DFT results

According to r2SCAN, Ba₈Sr₈Ca₇GdBiMo₇O₄₈ (P1, #1) (remark: the magnetic order is undecided) has a net moment of 0.1 μB per atom. At the PBEsol level, the (111) surface of NbW2B (Cmcm) shows a surface energy of 3.5 J/m². At the HSE06 level, CaMgTiO₄ (Pnma, #62) shows a calculated least direct gap of 6.24 eV. At the r2SCAN level, NiP (nickel monophosphide) (Cmcm, #63) shows a volume of 13 Å³ per atom. Experiment gives NiP (Pbca) a volume of 12.72 Å³/atom (diffraction).